{"compound": "cubic BaO3Ta", "space_group": "Pm-3m, no. 221", "method": "PBEsol", "enthalpy of formation [eV atom⁻¹]": -2.99}
{"compound": "CrRuIrGa", "space_group": "R3m", "system": "+2% uniaxial strain along [1-100]", "method": "PBEsol", "volume [Å^3/atom]": 13.4}
{"compound": "monoclinic BaLi2SSe2SiTe", "space_group": "Cm, no. 8", "method": "PBEsol", "volume [Å^3/atom]": 25.1}
{"compound": "hexagonal S2Se2TiW", "space_group": "P-6m2, no. 187", "system": "-1.2% biaxial strain in the (0001) plane", "method": "rev-vdW-DF2", "E_strain [meV per atom]": 3.999, "mean in-plane stress σ∥ (positive = tensile) [GPa]": -2.658}
{"compound": "Pt2CoNiGe2", "space_group": "P-4m2", "method": "HSE06", "electronic density of states near the Fermi level (within about 0.2 eV) [states/eV per atom]": 0.259}
{"compound": "3R-moly disulfide", "space_group": "R3m, no. 160", "system": "+1.5% shear strain between [1-100] and [0001]", "method": "v2-sregTM", "calculated band gap [eV]": 1.00}
{"compound": "SnSi2", "space_group": "Pmna", "system": "+3% uniaxial strain along [010]", "method": "GFN1-xTB (tight binding)", "volume [Å^3/atom]": 25.0}
{"compound": "tetragonal Cd2NiReZn4", "space_group": "P4/mmm, no. 123", "method": "LDA", "electronic density of states near the Fermi level (within about 0.2 eV) [states/eV per atom]": 0.418}
{"compound": "monoclinic MnO6Y2Zn", "space_group": "C2/m, no. 12", "system": "spins alternating (010) planes", "method": "PBEsol", "volume [Å^3/atom]": 10.9}
{"compound": "FeSi-type AlPt", "method": "r²SCAN", "volume [Å^3/atom]": 14.5}
{"compound": "Ti2RuGe2", "space_group": "P4/mbm", "method": "PBEsol+DMFT", "largest paramagnetic-state d-shell local moment at long times [Bohr magnetons]": 0.127, "largest instantaneous d-shell moment m_inst [Bohr magnetons]": 1.620, "mass enhancement m*/m": 1.191}
{"compound": "InCl3", "system": "sheet", "method": "HLE17", "E_vac − E_CBM [eV]": 5.60}
{"compound": "tetragonal scandium orthoniobate", "space_group": "I4_1/amd, no. 141", "method": "SCAN", "calculated band gap [eV]": 3.99, "expt.": "ScNbO4 (P2/c): optical gap 4.8 eV (from a fit with excitons, not a Tauc plot, at room temperature, by diffuse reflectance, on a powder)"}
{"compound": "monoclinic AgCu3Si2Te8Zn2", "space_group": "C2, no. 5", "system": "+1% biaxial strain in the (010) plane, other dimensions held", "method": "ωB97X", "calculated band gap [eV]": 5.09}
{"compound": "monoclinic BaS4SrTi", "space_group": "P2_1/m, no. 11", "method": "HSE06", "a-axis length [Å]": 6.873, "b-axis length [Å]": 6.786, "unit-cell edge length c [Å]": 8.641, "density ρ [g cm⁻³]": 3.480, "mean distance to the closest neighbouring atom [Å]": 2.480, "β (conventional cell) [deg]": 108.2}
{"compound": "tetragonal Br5NiRb2", "space_group": "I4mm, no. 107", "method": "PBE0-1/3", "magnetization M [Bohr magnetons per atom]": 0.12}
{"compound": "tetragonal ClNdO4Sb2", "space_group": "P4/mmm, no. 123", "method": "N12", "enthalpy of formation [eV atom⁻¹]": -1.97}
{"compound": "trigonal S4Se2TiV2", "space_group": "P3m1, no. 156", "system": "on the lattice of V2CrS4Se2", "method": "HSE06", "magnetization M [Bohr magnetons per atom]": 0.21}
{"compound": "rhombohedral BrCN", "space_group": "R3m, no. 160", "method": "rVV10", "B0 [GPa]": 14}
{"compound": "Co4AgIr", "space_group": "P4/mmm", "method": "PBEsol", "volume [Å^3/atom]": 12.1}
{"compound": "tetragonal FeTl2", "space_group": "I4_1/amd, no. 141", "method": "r²SCAN", "magnetization M [Bohr magnetons per atom]": 0.88}
{"compound": "tetragonal AuMoZr2", "space_group": "P4/mmm, no. 123", "method": "PBEsol", "enthalpy of formation [eV atom⁻¹]": -0.37}
{"compound": "tetragonal ordered K0.5Na0.5AlGe", "space_group": "P4mm, no. 99", "system": "at 4 GPa", "method": "PBEsol", "lowest q = 0 optical phonon frequency ν_opt (minus sign if imaginary) [cm-1]": 73.42}
{"compound": "Pd2PtAl2", "space_group": "C2", "method": "PBEsol", "enthalpy of formation [eV atom⁻¹]": -0.68}
{"compound": "γ-molybdenum monocarbide", "system": "+3.6% shear strain between [0001] and [11-20]", "method": "HSE06", "electronic density of states near the Fermi level (within about 0.2 eV) [states/eV per atom]": 0.156, "mean magnitude of the group velocity on the Fermi surface [10⁵ m/s]": 6.413, "E_strain [meV per atom]": 12.23, "σ_shear [GPa]": 10.71}
{"compound": "NiAgCu2", "space_group": "P2/m", "method": "LDA", "enthalpy of formation [eV atom⁻¹]": 0.17}
{"compound": "Ru2AgCu5", "space_group": "P3m1", "method": "PET-OMat-S (machine-learned potential)", "c44 [GPa]": 43.54, "Poisson's ratio (Voigt–Reuss–Hill average)": 0.344, "longitudinal wave velocity of the polycrystalline aggregate [km/s]": 4.932, "isotropic aggregate VS [km/s]": 2.403, "θD from the mean sound velocity [K]": 339.9}
{"compound": "Ti2Fe2RhCuAl2", "space_group": "P-4m2", "method": "PBEsol+DMFT", "largest paramagnetic-state d-shell local moment at long times [Bohr magnetons]": 0.294, "largest instantaneous d-shell moment m_inst [Bohr magnetons]": 1.697, "mass enhancement m*/m": 1.339}
{"compound": "tetragonal Ba8LaS10Y", "space_group": "P4, no. 75", "method": "PBEsol", "enthalpy of formation [eV atom⁻¹]": -2.12}
{"compound": "orthorhombic CoY3", "space_group": "Cmcm, no. 63", "method": "N12", "electronic density of states near the Fermi level (within about 0.2 eV) [states/eV per atom]": 1.399}
{"compound": "trigonal CrMoN3V", "space_group": "P3m1, no. 156", "method": "PBEsol", "remark": "doubtful", "magnetization M [Bohr magnetons per atom]": 0.20}
{"compound": "rhombohedral HfS3SeW", "space_group": "R3m, no. 160", "system": "on the lattice of TiWS3Se", "method": "HSE06+D3(BJ)", "electronic density of states near the Fermi level (within about 0.2 eV) [states/eV per atom]": 0.163}